DFT results

[WC] Mg3VO4 [P2/c]: net magnetic moment = 0.0 μB per atom
[PET-OMAD-S (machine-learned potential)] BaSr3Ni4Si4 [I4mm], +2.25% biaxial strain in the (100) plane (remark: without LO-TO splitting): highest zone-center phonon frequency = 358 cm⁻¹
[r²SCAN] Sn₂Ge₂SSe₃ [R3m], +1.5% [112̄0] uniaxial strain, lateral dimensions fixed: energy relative to the unstrained cell = 1.465 meV/atom, uniaxial stress, positive in tension = 1.205 GPa
[HSE06] lanthanum copper phosphide LaCuP [P6₃/mmc] (remark: doubtful: the average over energy may be far from the value at the Fermi level itself, and can even change the other way): density of states within about 0.2 eV of the Fermi level = 0.617 states/eV per atom
[MACE-MPA-0 (machine-learned potential)] V₆Mo₃Al₂Zn intermetallic [Immm]: bulk modulus = 182 GPa
[r²SCAN] Sr₂Y₂NaAgSe₆ [Amm2]: mean electron effective mass = 0.61 electron masses
[LDA] KPbSb [P4/nmm]: volume = 36 Å³ per atom
[PBEsol+SOC] spinel MgV₂O₄, ε_[001] = -1.6%, uniaxial (remark: not the ground state): density of states within about 0.4 eV of the Fermi level = 0.642 states/eV per atom, largest spin moment on one atom = 1.747 μB, largest orbital moment on one atom, in size = 0.040 μB [expt.: MgV2O4 (Fd-3m): ordered moment 0.47 μB (for V, the component along c, at a low temperature, by neutron diffraction, on a single crystal)]
[PBEsol] LaCoPoO₆ [P312] (remark: without LO-TO splitting): highest zone-center phonon frequency = 640 cm⁻¹
[HSE06] scandium indium gallium nitride ScIn₂GaN₄ [C2/m], (010)-plane biaxial strain: -1.5%: calculated band gap = 2.1 eV
[r²SCAN] GaAlN2 [I-42d], -0.75% biaxial strain in the (001) plane: volume = 11 Å³ per atom
[r²SCAN] Sr2BiBr [R-3m]: calculated band gap = 1.0 eV